Within GGA-PBEsol, Zr8FeNiCo2 (P422, no. 89) is found to have an electronic density of states near the Fermi level (within about 0.4 eV) of 1.221 states/eV per atom, an isotropic shear modulus μ (Hill approximation) of 25.33 GPa, an E_VRH of 71.07 GPa, a maximum phonon frequency at Γ (simulation cell) of 242.5 1/cm, a mixing enthalpy with respect to I422 Zr4FeCo and I422 Zr4NiCo of 5.609 meV per atom and a polycrystalline Poisson's ratio ν (Hill average) of 0.403. Within r²SCAN, YScC (P2/m, no. 10) (+2.4% strain applied along the [010] axis) (remark: without LO-TO splitting) is found to have a highest-frequency Γ mode without LO–TO splitting of 542 1/cm. Mg2SnPbS2Se2 (Cm, no. 8) (-1% strain applied along the [001] axis) was studied in HSE, where its calculated bandgap energy equals 1.5 eV. Within r²SCAN, Pb3S2Se (I4/mmm, no. 139) (at 1 GPa) is found to have a lowest q = 0 optical phonon frequency ν_opt (minus sign if imaginary) of 22.69 1/cm. Within HSE, SrBiSe3 (C2/m, no. 12) is found to have a crystallographic density Dx of 5.258 g/cm^3, a mean nearest-neighbour distance of 2.746 Å, an a of 15.85 Å, a lattice parameter b of 5.617 Å, a cell length c of 8.107 Å and a β angle of the conventional unit cell of 110.9 °. Within GAM, TiW3B4 (Pmm2, no. 25) is found to have a volume per atom of 10 Å3/atom. YAlF6 (Fm-3m, no. 225) ((001)-plane biaxial strain: -3%) was studied in GGA-PBEsol, where its volume per atom equals 15 Å3/atom. Ti2RhSi2 (P4/mbm, no. 127) was studied in GGA-PBEsol (remark: doubtful), where its ρph(300 K) in the ab plane equals 159.6 μΩ-cm, its phonon contribution to the c-axis resistivity at 300 K equals 42.16 μΩ-cm, its electron-phonon coupling constant λ equals 0.264 and its electron mean free path λ (300 K) equals 4.048 nm. Mg2SiSn (I4/mmm, no. 139) was studied in HISS+SOC, where its volume per atom equals 20 Å3/atom. Within r²SCAN, HfMoZrCN2 (Cmcm, no. 63) (at 4 GPa) is found to have a volume per atom of 11 Å3/atom. Within N12, VAu (P4/nmm, no. 129) (constrained to the TiAu lattice) is found to have an electronic density of states near the Fermi level (within about 0.2 eV) of 1.186 states/eV per atom, a Fermi velocity averaged over the Fermi surface of 2.374 10⁵ m/s, a spin polarisation in the vicinity of the Fermi level of 5.79 % and a largest on-site spin moment of 0.456 μ_B. Sn2ZrSe5Te (Cm) was studied in r2SCAN+D3(BJ), where its electronic density of states near the Fermi level (within about 0.4 eV) equals 0.172 states/eV per atom and its maximum phonon frequency at Γ (simulation cell) equals 241.3 1/cm. SrCuH4 (I4/mcm, no. 140) was studied in r²SCAN, where its lowest q = 0 optical phonon frequency ν_opt (minus sign if imaginary) equals -190.2 1/cm. MgCd2S2Se (I-4m2, no. 119) ((001)-plane biaxial strain: +2.4%) was studied in r²SCAN, where its volume per atom equals 26 Å3/atom. Al2SiS (I-42d) (-1% uniaxial strain along [100]) was studied in LDA, where its calculated bandgap energy equals 1.1 eV. Cd2Mg5Te7 (R3m, no. 160) was studied in GGA-PBEsol, where its formation enthalpy equals -0.7 eV per atom. Within r²SCAN, Ca3AlGa2Si2NbO14 (C2, no. 5) is found to have a maximum phonon frequency at Γ (simulation cell) of 998.0 1/cm and a mixing enthalpy with respect to P321 Ca3Al3Si2NbO14 and P321 Ca3Ga3Si2NbO14 of 0.337 meV per atom. ζ′-Au5Sn (at 5 GPa) was studied in GGA-PBEsol, where its volume per atom equals 17 Å3/atom. When Au5Sn (R32) at ambient pressure is measured, the volume is 17.88 Å³/atom (diffraction). Within PET-OMat-S (machine-learned potential), Ti5WCu2 (I4/mmm, no. 139) is found to have an isotropic shear modulus μ (Hill approximation) of 34.41 GPa, an E_VRH of 94.66 GPa, a second-order elastic constant C11 of 204.9 GPa, a second-order elastic constant C12 of 74.26 GPa, a second-order elastic constant C13 of 107.2 GPa and a second-order elastic constant C33 of 155.8 GPa. SrRh2Sn2 (I4/mmm) was studied in LDA, where its electronic density of states near the Fermi level (within about 0.2 eV) equals 0.425 states/eV per atom. Within GGA-PBEsol, Hf3MoZr2C2N4 (Amm2) is found to have a bulk elastic modulus of 271 GPa. Within r²SCAN, eta-AuSn4 (Ccce, no. 68) (+0.8% strain applied along the [001] axis) is found to have a volume per atom of 26 Å3/atom. Experiment gives unstrained AuSn4 (Aea2) a volume of 24.84 Å³/atom (diffraction). Ca3AsBrCl2 (P4/mmm, no. 123) was studied in vdW-DF2, where its lowest q = 0 optical phonon frequency ν_opt (minus sign if imaginary) equals 30.02 1/cm. AgNiZn2 (P4/mmm, no. 123) was studied in PET-OMat-S (machine-learned potential), where its isotropic shear modulus μ (Hill approximation) equals 36.57 GPa, its E_VRH equals 99.19 GPa, its second-order elastic constant C11 equals 144.2 GPa, its second-order elastic constant C12 equals 93.19 GPa, its second-order elastic constant C13 equals 106.7 GPa and its second-order elastic constant C33 equals 132.1 GPa.